Calculated properties

Compound; Symmetry; Case; Method; Result; experiment
orthorhombic LiMgVO4; Cmcm; -; HSE06 hybrid DFT; calculated band-gap energy 5.04 eV; band gap = 3.43 eV (powder, UV-Vis diffuse reflectance)
zircon-type tantalum borate; -; gap: HSE06, wavelength: 589, thickness: 500; an independent-particle absorption spectrum (r2SCAN, shifted to HSE06's gap); "calculated optical absorption edge minus bandgap 0.18 eV; spread in the absorption edge across light polarizations 0.17 eV; optical absorption coefficient α at 589 nm 0.00 per μm; theoretical maximum solar cell efficiency for a film 500 nm thick 0.0 %; 589 nm refractive index 2.13; birefringence (λ = 589 nm) 0.059"; -
chalcopyrite-type CuPN2; -; -; HSE06 hybrid DFT; calculated Eg (direct) 3.64 eV; -
tetragonal SrNi2As2; I4/mmm; (103) surface, spin-restricted; r2SCAN meta-GGA; surface energy σ 0.61 J m⁻²; -
CoPtGa3; P3m1; -; r2SCAN meta-GGA; E_form -0.38 eV atom⁻¹; -
chalcopyrite magnesium silicon phosphide; -; -; r2SCAN+rVV10; "density ρ 2.29 g/cm³; energy above the lowest-energy combination of other phases -79 meV atom⁻¹; cohesive energy 3.95 eV atom⁻¹"; density = 2.29 g/cm³ (chalcopyrite, from lattice constants)
orthorhombic LiSrPd4; Cmmm; (131) surface; DFT-LDA; surface energy σ 1.34 J m⁻²; -
rhombohedral Al2V2Re2O15; R-3m; -; DFT-LDA; density ρ 3.93 g/cm³; -